Calculated properties

| Compound | Symmetry | System | experiment | Method | Remark | Result |
|---|---|---|---|---|---|---|
| AlB2-type NbB2 | P6/mmm | - | Young's modulus 630 GPa | r2SCAN meta-GGA | - | N(E) within ~0.2 eV of EF 0.325 states/eV per atom; avg. Fermi velocity vF 8.587 10⁵ m/s; G_VRH 211.2 GPa; Hill-averaged Young's modulus 512.2 GPa; c11 609.3 GPa; c12 127.3 GPa |
| Ge1 Ni1 Ti1 | P-62m | biaxial ε∥ = -0.8%, (10-10) plane | - | r2SCAN meta-GGA | - | N(E) within ~0.2 eV of EF 0.579 states/eV per atom; elastic strain energy 1.593 meV atom⁻¹; mean biaxial stress (tension positive) -2.286 GPa |
| Al2 Fe1 Ni1 | P4/mmm | - | - | DFT-LDA | - | N(E) within ~0.2 eV of EF 0.577 states/eV per atom; avg. Fermi velocity vF 3.099 10⁵ m/s |
| Ag3 Mn2 | I4/mmm | - | - | BEEF-vdW | not the ground state | N(E) within ~0.2 eV of EF 0.544 states/eV per atom; spin polarization P close to the Fermi level -43.95 %; largest local spin magnetic moment μ_spin 3.969 μ_B |
| L10 CoPt | P4/mmm | - | ordered moment 1.7 μB (for Co, on a powder) | OFR2 | - | N(E) within ~0.2 eV of EF 0.905 states/eV per atom; avg. Fermi velocity vF 4.137 10⁵ m/s; spin polarization P close to the Fermi level -58.50 %; largest local spin magnetic moment μ_spin 1.908 μ_B |
| Ni2 Pt1 Ti1 | P4/mmm | - | - | HSE06 hybrid DFT | doubtful: the average over energy may be far from the value at the Fermi level itself, and can even change the other way | N(E) within ~0.2 eV of EF 0.174 states/eV per atom |
| Ta1 Zr5 | P-62m | at the lattice parameters of Ti5Ta | - | HSE06 hybrid DFT | - | N(E) within ~0.2 eV of EF 0.848 states/eV per atom |
| Cd1 Ga1 Mg1 Ti1 | Pmmm | -1.5% equibiaxial strain in (010), other strain components zero | - | DFT-LDA | - | N(E) within ~0.2 eV of EF 0.453 states/eV per atom; avg. Fermi velocity vF 4.358 10⁵ m/s; elastic strain energy 5.592 meV atom⁻¹; mean biaxial stress (tension positive) -3.713 GPa |